Computed values

cubic perovskite BaIrO<sub>3</sub>
functional: r2SCAN meta-GGA
cohesive energy: 5.25 eV per atom

L12 CrPt<sub>3</sub> (Pm-3m)
functional: HSE06+D3
volume: 14.3 Å³/atom
experiment: volume = 14.52 Å³/atom (diffraction)

marokite (CaMn<sub>2</sub>O<sub>4</sub>)
functional: r2SCAN+U
energy of formation: -2.47 eV/atom

rock salt SnTe (Fm-3m), structure from r2SCAN relaxation
functional: QSGW
calculated least direct gap: 0.39 eV
experiment: band gap = 0.3 eV (rock-salt, 0 K, direct)

YbCl<sub>2</sub> (Pbca)
functional: AM05
lattice constant a: 6.646 Å
lattice constant b: 13.069 Å
lattice constant c: 6.863 Å
experiment: a = 6.7, b = 13.18, c = 6.96 Å (diffraction, on the paper's own axes)

half-Heusler HfCoSb (F-43m)
functional: HSEsol
isotropic shear modulus: 100 GPa
isotropic Young's modulus: 251 GPa
isotropic Poisson's ratio: 0.252
elastic constant C11: 330 GPa
elastic constant C12: 87.2 GPa
elastic constant C13: 87.2 GPa
experiment: Young's modulus = 192 GPa (half-Heusler, polycrystal, spark plasma sintered, PEM)

ZrCl<sub>3</sub> (P6<sub>3</sub>/mcm)
functional: revTPSS
remark: it relaxed far from the starting structure
energy of formation: -1.82 eV/atom
experiment: ZrCl3 (phase not stated): formation enthalpy = -171 kcal/mol (298 K)

LiSrBO3 (P21/c)
functional: vdW-DF-cx
volume: 11.7 Å³/atom
experiment: volume = 11.64 Å³/atom (diffraction)

Cs<sub>2</sub>HgCl<sub>4</sub> (Pnma)
functional: HSEsol
volume: 35.8 Å³/atom
experiment: volume = 35.76 Å³/atom (295 K, diffraction)

Pr<sub>2</sub>Te<sub>4</sub>O<sub>11</sub> (C2/c)
functional: vdW-DF3-opt2
energy of formation: -1.96 eV/atom

C40 VSi2 (P6422)
functional: OFR2
volume: 12.5 Å³/atom
experiment: volume = 12.82 Å³/atom (diffraction)

half-Heusler LiCdP (F-43m)
functional: BLYP
lattice constant a: 6.245 Å
experiment: a = 6.1 Å (MgAgAs type)